Simulation summary

Formula	Space group	Functional	Remark	Result	lab value
NaBaP3O9	P212121, no. 19	LDA	-	unit cell dimension a 5.650 Å; unit-cell edge length b 10.897 Å; unit-cell parameter c 12.100 Å	a = 5.785, b = 11.055, c = 12.278 Å (diffraction, on the paper's own axes)
Ba2V4Te3O18	C2/c, no. 15	BLYP	it relaxed far from the starting structure	E_f -2.19 eV/atom	-
LaAu	Pnma, no. 62	PBE+D3	-	unit cell dimension a 7.473 Å; unit-cell edge length b 4.833 Å; unit-cell parameter c 5.928 Å	a = 7.605 Å (single crystal, 295 K, single-crystal X-ray diffraction, on the paper's own axes)
InAs	-	revPBE	-	long-wavelength transverse optical (TO) phonon frequency 194 1/cm	zone-centre TO phonon 217 cm⁻¹ (300 K)
ilmenite NiTiO3	R-3	B3LYP	-	calculated smallest direct gap 4.45 eV	-
MnB4	P21/c	r2SCANh	-	G_iso 275 GPa; E (polycrystalline average) 626 GPa; polycrystalline Poisson's ratio ν 0.135; single-crystal elastic constant C11 577 GPa; single-crystal elastic constant C12 80.6 GPa; single-crystal elastic constant C13 104 GPa	-
Ba2CuTeO6	C2/m, no. 12	revPBE	it relaxed far from the starting structure	local spin moment on Cu 0.54 Bohr magnetons	-
antiferroelectric KCN	-	r2SCAN0	-	calculated band gap 8.02 eV	-